With DFT (PBEsol), we obtain for hcp palladium (P6₃/mmc) an elastic stiffness constant C13 of 145.6 GPa, an elastic stiffness constant C33 of 300.9 GPa and an elastic stiffness constant C44 of 32.52 GPa.
Calculations on Pb₃S₂Se (I4/mmm) with DFT (PBE) yield an elastic stiffness constant C13 of 15.10 GPa, an elastic stiffness constant C33 of 120.6 GPa, an elastic stiffness constant C44 of 17.68 GPa, a Poisson's ratio ν_H in the Hill approximation of 0.263, a polycrystalline longitudinal sound velocity of 3.424 km s⁻¹ and a transverse acoustic velocity v_T in polycrystalline form of 1.941 km s⁻¹.
With DFT (PBEsol), we obtain for ordered Mg₀.₂₅Cd₀.₅Zn₀.₂₅S (P3m1) an elastic stiffness constant C13 of 44.71 GPa, an elastic stiffness constant C33 of 111.1 GPa, an elastic stiffness constant C44 of 16.13 GPa, a Poisson's ratio ν_H in the Hill approximation of 0.360, a polycrystalline longitudinal sound velocity of 4.705 km s⁻¹ and a transverse acoustic velocity v_T in polycrystalline form of 2.199 km s⁻¹.
Calculations on omega-phase zirconium with DFT-LDA yield an elastic stiffness constant C13 of 56.04 GPa, an elastic stiffness constant C33 of 209.9 GPa, an elastic stiffness constant C44 of 29.18 GPa, a Poisson's ratio ν_H in the Hill approximation of 0.323, a polycrystalline longitudinal sound velocity of 4.863 km s⁻¹ and a transverse acoustic velocity v_T in polycrystalline form of 2.488 km s⁻¹. Experimentally, it has a Poisson's ratio of 0.311 (ultrasonic velocities), a longitudinal speed of sound of 4.996 km/s (polycrystal, ultrasonic interferometry at about 7-11 GPa) and a transverse speed of sound of 2.616 km/s (polycrystal, ultrasonic interferometry at about 7-11 GPa).
With PBE+D4, we obtain for Al₃P₂As (I4̄m2) an elastic stiffness constant C13 of 62.35 GPa, an elastic stiffness constant C33 of 123.6 GPa, an elastic stiffness constant C44 of 60.23 GPa, a Poisson's ratio ν_H in the Hill approximation of 0.266, a hardness (Vickers, empirical estimate) of 6.964 GPa and a polycrystalline longitudinal sound velocity of 7.112 km s⁻¹.
Calculations on the Ti-Ir-Al compound TiIr₂Al (P4/mmm) with r2SCAN meta-GGA yield an elastic stiffness constant C13 of 174.7 GPa, an elastic stiffness constant C33 of 376.0 GPa, an elastic stiffness constant C44 of 112.0 GPa, a Poisson's ratio ν_H in the Hill approximation of 0.291, a polycrystalline longitudinal sound velocity of 5.523 km s⁻¹ and a transverse acoustic velocity v_T in polycrystalline form of 2.997 km s⁻¹.
Calculations on Zr₂CB (P4/mmm) with DFT (PBEsol) yield an elastic stiffness constant C13 of 87.12 GPa, an elastic stiffness constant C33 of 426.1 GPa, an elastic stiffness constant C44 of 105.2 GPa, a Poisson's ratio ν_H in the Hill approximation of 0.239, a polycrystalline longitudinal sound velocity of 7.623 km s⁻¹ and a transverse acoustic velocity v_T in polycrystalline form of 4.464 km s⁻¹.
Calculations on Ag₃Cu₃N₂ (silver copper nitride) (P4̄m2) with DFT (PBE) yield an elastic stiffness constant C13 of 50.00 GPa, an elastic stiffness constant C33 of 159.1 GPa, an elastic stiffness constant C44 of 10.13 GPa, a Poisson's ratio ν_H in the Hill approximation of 0.379, a polycrystalline longitudinal sound velocity of 4.275 km s⁻¹ and a transverse acoustic velocity v_T in polycrystalline form of 1.890 km s⁻¹.
Calculations on B2NP (P-4m2) with GFN1-xTB (tight binding) yield an elastic stiffness constant C13 of 135.2 GPa, an elastic stiffness constant C33 of 456.6 GPa and an elastic stiffness constant C44 of 220.5 GPa.
Calculations on MgZn2Se3 (P3m1) with DFT-LDA yield an elastic stiffness constant C13 of 40.40 GPa, an elastic stiffness constant C33 of 111.2 GPa and an elastic stiffness constant C44 of 18.85 GPa.
With PBE+D3(BJ), we obtain for ordered MgBr₁.₅I₀.₅ (P3m1) an elastic stiffness constant C13 of 6.89 GPa, an elastic stiffness constant C33 of 22.98 GPa and an elastic stiffness constant C44 of 5.97 GPa.
Calculations on the W-Ru-Co compound WRu₂Co (P4/mmm) with r2SCAN meta-GGA yield an elastic stiffness constant C13 of 253.7 GPa, an elastic stiffness constant C33 of 454.7 GPa, an elastic stiffness constant C44 of 225.3 GPa, a Poisson's ratio ν_H in the Hill approximation of 0.272, a polycrystalline longitudinal sound velocity of 6.229 km s⁻¹ and a transverse acoustic velocity v_T in polycrystalline form of 3.486 km s⁻¹.